First-principles data

formula  symmetry  case  method  remark  average volume per atom [Å^3/atom]  experimental value
IrRuSc₄  I422, tetragonal  at 4 GPa  HSE  -  19.3  -
Na2CdGeS4  I-42m  -  AM05  -  25.2  -
ilmenite SnCdO₃  R3̄, rhombohedral  -2.4% uniaxial strain along [1-100]  r2SCAN+D3(BJ)-ATM  -  12.8  -
HfSc2Zn3  P4/mmm  -  PET-OMat-S (machine-learned potential)  -  18.5  -
TaMo3S5Te3  P3m1  -  SCAN+rVV10  -  20.9  -
Ni₂Nb  P6₃/mmc, hexagonal  -2% biaxial strain in the (0001) plane  CHGNet 0.3.0 (machine-learned potential)  -  12.9  -
MgMnNb₆  Pm3̄, cubic  -0.8% uniaxial strain along [111]  GGA-PBEsol  -  16.7  -
PtCo₂  Cmcm, orthorhombic  spins parallel  mBEEF  -  12.3  -
AgH₄WNO₄  I4̄, tetragonal  -  r2SCAN+D3(BJ)  -  12.6  -
InPd₂Y₂  P4/mbm, tetragonal  -  r²SCAN  -  22.0  -
Al₅Cu₂NiIr₂  Cm, monoclinic  -  r²SCAN  -  14.2  -
GaAuTe₂  I4̄2d, tetragonal  -  HSE  -  29.9  -
Mg₂BeSeTe₂  Imm2, orthorhombic  +2.4% biaxial strain in the (010) plane  r²SCAN  -  28.2  -
Tl₂O₂ClBr  Pmm2, orthorhombic  -  r2SCAN+D3(BJ)  -  22.1  -
InZnRh₄Sc₂  R3̄m, rhombohedral  -  PET-OMat-S (machine-learned potential)  -  16.0  -
2H-CuScO₂  -  -  r²SCAN  -  12.8  volume = 12.74 Å³/atom (290 K, diffraction)
GaAu₂Co₂Sb  P6̄m2, hexagonal  -  GGA-PBEsol  -  14.9  -
ZnHgSSe  Cm, monoclinic  -  Stillinger-Weber (force field)  -  23.8  -
MnTl₂SiSe₄  I4̄2m, tetragonal  -  HSE  -  27.2  -
Y5Cu4Ga  P4/mmm  at 1 GPa  GGA-PBEsol  -  20.2  -
Sn4N5  C2/m  -  GGA-PBEsol  -  13.7  -
Ge6Se5Te  C2/m  -  GGA-PBEsol  -  22.1  -
WVS₂Se₂  P3̄m1, trigonal  -  rVV10  -  19.6  -
Ni₁₀Mn  C2/m, monoclinic  +3.6% uniaxial strain along [010]  MEAM (force field)  -  11.2  -
CISb  Pmmn, orthorhombic  -  PET-OMat-S+D3(BJ) (machine-learned potential)  doubtful: it relaxed to a cell whose proportions differ from the given one's by over 8%  33.2  -
monoclinic Nb₆C₅  C2/m, monoclinic  -  r²SCAN  -  12.2  volume = 12.00 Å³/atom (diffraction)
PbGe₁₄Si  P3m1, trigonal  at 3 GPa  MACE-MPA-0 (machine-learned potential)  -  23.3  -
AlHf₄C₃  P6₃/mmc, hexagonal  -  GGA-PBEsol  -  14.4  -
ZnAuCdPd₂  Cmcm, orthorhombic  -  r²SCAN  -  15.9  -
Al₃CoHf₂  P6₃/mmc, hexagonal  -  rSCAN  -  16.0  -
C17H22B10  P-1  at 6 GPa  r2SCAN+D3(BJ)  -  7.3  C17H22B10 (P-1) at ambient pressure: volume = 9.63 Å³/atom (293 K, diffraction)
ScRhGe  P-62m  +1.6% uniaxial strain along [11-20]  r2SCAN+rVV10  -  16.4  -